DFT results

r2SCAN-L gives Sr2Ir [Fm-3m, No. 225] a calculated E_g of 0.00 eV. r2SCAN gives U2Pt2In [P4/mbm, No. 127] (remark: not the ground state) a calculated E_g of 0.00 eV. Experimentally, it has a band gap of 0 eV (U3Si2 type, a metal, no gap). PBEsol predicts that Ta4CoCu3Al4 [Amm2, No. 38] (at 10 GPa) has a calculated E_g of 0.00 eV. DD-RSH-CAM gives BiAs7O12 [P1, No. 1] a calculated E_g of 4.39 eV. HSE06 gives Mn3STe2 [P3m1, No. 156] (on the lattice of Zn3STe2) (remark: doubtful) a calculated E_g of 0.36 eV. r2SCAN+D3(BJ) predicts that C4H6Cl10Ge4 [P-1, No. 2] (-0.5% uniaxial strain along [010]) has a calculated E_g of 4.38 eV. mBJ gives Ga2TeSe [Ima2, No. 46] (+3% biaxial strain in the (001) plane) a calculated E_g of 0.52 eV. Measurements on GaTe0.5Se0.5 (alloy, monoclinic, C2/m) find a band gap of 1.8 eV (nanostructure, photoluminescence). HSE06 gives Ba2Si3O8 [P21] (-1.5% biaxial strain in the (001) plane) a calculated E_g of 6.34 eV.